Computed values

Compound, Space group, System, Theory, Remark, ΔEf [eV atom⁻¹], experiment
InGaAlP3, P3m1, -, PBEsol, doubtful: it includes the strain energy of another functional's geometry, -0.4, -
Ti3Hf3N8, Imm2, -, PBE, -, -1.4, -
Ru4GeSi3, Pm, -, SevenNet-l3i5 (machine-learned potential), -, -0.5, -
CaRuN2, R3m, -, rev-vdW-DF2, -, -0.2, -
BaTaS3, P63/mmc, -, PET-OMAD-S (machine-learned potential), -, -1.6, -
Cd3S2Se, P3m1, -, PBE, -, -0.6, -
Ge5Si7, Cm, -, PBEsol, -, 0.0, -
Sr5Re5Si6, Cm, -, PBE, doubtful: it includes the strain energy of another functional's geometry, 0.2, -
Fe3Si, Fm-3m, -, r²SCAN+rVV10, doubtful: it includes the strain energy of another functional's geometry, -0.2, formation enthalpy = -81 kJ/mol
Ag3Cu3Al2, Pmm2, -, PET-OMat-S (machine-learned potential), -, -0.1, -
CoPtCu, P3m1, -, PBE, doubtful: it includes the strain energy of another functional's geometry, 0.0, -
CrMoN2, P4/mmm, -, MACE-MPA-0 (machine-learned potential), -, -0.3, -
FeNbS4, P-6m2, FM state, PBE+D3(BJ), -, -0.8, -
Sr2F3Cl, R3m, -, PBEsol, -, -3.6, -
Li4CuAsF3, P6/mmm, -, PET-MAD-S 1.6 (machine-learned potential), -, -1.8, -
Ag3Au3Sn2, R-3m, -, LDA, doubtful: it includes the strain energy of another functional's geometry, 0.0, -